Experimentally, unstrained TiO2 (Pbca) has a volume of 10.72 Å³/atom (diffraction). At the SevenNet-l3i5 (machine-learned potential) level, brookite TiO2 (space group #61) (uniaxially strained by -1.5% along [010]) shows an atomic volume of 11.0 Å³/atom.

According to PBE, ScInN2 (space group #166) has a bulk modulus B of 180 GPa.

At the PBEsol level, Zn2GaIn3O8 (space group R-3m) (-1.2% biaxial strain in the (0001) plane) shows a strain energy of 3.523 meV atom⁻¹ and an average in-plane stress (tensile positive) of -3.518 GPa.

At the MACE-MPA-0 (machine-learned potential) level, PtNi3Ge4 (space group #11) shows a G_H of 47.79 GPa and a Young's modulus E in the Hill approximation of 126.9 GPa.

At the PBEsol level, AuIn (space group #65) (P = 6 GPa) shows a density of states within about 0.2 eV of the Fermi energy of 0.252 states/eV per atom.

At the r2SCAN level, TaMo2N3 (space group P-3m1) (+1.5% biaxial strain in the (10-10) plane, other dimensions held) shows a density of states within about 0.4 eV of the Fermi energy of 0.419 states/eV per atom.

According to PBEsol, MgZn3O4 (space group #156) (-2.4% (0001) biaxial strain) has a lattice parameter along the a axis of 3.173 Å, a c of 10.62 Å, a D_calc of 5.102 g/cm³, an average nearest-neighbor distance ⟨d_NN⟩ of 1.957 Å, a shortest center-to-vertex distance in the Mg coordination polyhedron of 1.941 Å and a longest Mg bond length in the first coordination shell of 1.970 Å.

At the r2SCAN level, NbSi6C7 (space group #160) shows an atomic volume of 10.9 Å³/atom.

At the PBE level, a sheet of HfSnSe2Te2 (+1.2% biaxial strain in its plane) (remark: doubtful) shows a density of states within about 0.2 eV of the Fermi energy of 0.204 states/eV per atom.

At the r2SCAN+D3(BJ) level, ZnGeCl6 (space group #148) (remark: doubtful: it includes the strain energy of another functional's geometry) shows a ΔE_f of -1.02 eV per atom.

At the r2SCAN+rVV10 level, TiPtSe2Te2 (space group #164) (P = 2 GPa) shows a density of states within about 0.2 eV of the Fermi energy of 0.474 states/eV per atom, a DOS spin polarization near E_F of 61.51 % and a highest spin magnetic moment among all atomic sites of 0.341 μB.

According to r2SCAN+D3(BJ), TiSnS4 (space group Cm) (-1% biaxial strain in the (100) plane) has a strain energy of 2.415 meV atom⁻¹ and an average in-plane stress (tensile positive) of -1.699 GPa.

At the MS2 level, a 2D sheet of MoTe2 shows an EA of 3.79 eV.

At the r2SCAN level, a sheet of HfSTe shows an ionization potential of 5.71 eV.

At the rev-vdW-DF2 level, a 2D sheet of SbSBr shows a theoretical bandgap of 0.73 eV.

According to PBE, Li2ZnTiH8 (space group #2) (remark: doubtful: it includes the strain energy of another functional's geometry) has a ΔE_f of -0.23 eV per atom.

According to PET-OMAD-S (machine-learned potential), SrGaSnH (space group #156) has a minimum optical phonon frequency ω_min at the Γ point (imaginary modes negative) of 106.8 cm⁻¹.

According to GFN1-xTB (tight binding), a 2D sheet of Ti3SSe5 has a density of states within about 0.2 eV of the Fermi energy of 0.479 states/eV per atom.

At the LDA level, Ga2Al3P2As3 (space group R3m) (+3% uniaxial strain along [1-100], other dimensions held) shows a CBM effective mass of 0.10 m₀.

At the optB88-vdW level, WSTe (space group #6) shows a density of states within about 0.4 eV of the Fermi energy of 0.289 states/eV per atom.

At the MACE-MPA-0+D3(BJ) (machine-learned potential) level, AgH4YO4 (space group #10) shows a ΔE_f of -1.62 eV per atom.

According to PBEsol, a 2D sheet of BiSbSe3 (remark: without LO-TO splitting) has a highest-frequency Γ mode without LO–TO splitting of 201 cm⁻¹.

At the PBEsol level, Ni2GeSi (space group #11) (+2.4% (001) biaxial strain) shows a longest Si bond length in the first coordination shell of 2.426 Å and a strain component in the direction normal to (001) of -2.634 %.

According to MS2, simple cubic Sn has a density of states within about 0.2 eV of the Fermi energy of 0.591 states/eV per atom.

According to HSE06@PBE, HfSi2N4 (space group P21/m) (on the lattice of GeSi2N4) has a theoretical bandgap of 3.69 eV.

At the LDA level, MgBe2P2 (space group P-3m1) (-2.4% uniaxial strain along [11-20]) shows a strain energy of 5.003 meV atom⁻¹ and a uniaxial normal stress (compression negative) of -4.883 GPa.

At the PBE level, NiAs-type MoN shows a density of states within about 0.2 eV of the Fermi energy of 0.487 states/eV per atom and a mean magnitude of the group velocity on the Fermi surface of 6.836 10⁵ m/s.

At the PET-MAD-S 1.6+D3(BJ) (machine-learned potential) level, In2SeS (space group #186) shows a G_H of 16.22 GPa, a Young's modulus E in the Hill approximation of 41.51 GPa, an elastic stiffness coefficient c11 of 73.90 GPa, an elastic stiffness coefficient c12 of 26.79 GPa, an elastic stiffness coefficient c13 of 12.86 GPa and an elastic stiffness coefficient c33 of 43.67 GPa.

At the r2SCAN level, In2GaP2As (space group P3m1) shows a theoretical direct band gap of 0.468 eV.

At the LDA level, WMoTe4 (space group #51) (uniaxially strained by -0.5% along [001]) shows a theoretical direct band gap of 0.837 eV.

At the PBEsol level, GaNbC2 (space group #186) (+3% (11-20) biaxial strain) shows an average in-plane stress (tensile positive) of 7.134 GPa.

At the PBE level, Pb2HfZrO6 (space group #160) shows a G_H of 56.53 GPa, a Young's modulus E in the Hill approximation of 147.2 GPa, an elastic stiffness coefficient c11 of 228.6 GPa, an elastic stiffness coefficient c12 of 95.36 GPa and an elastic stiffness coefficient c13 of 74.58 GPa.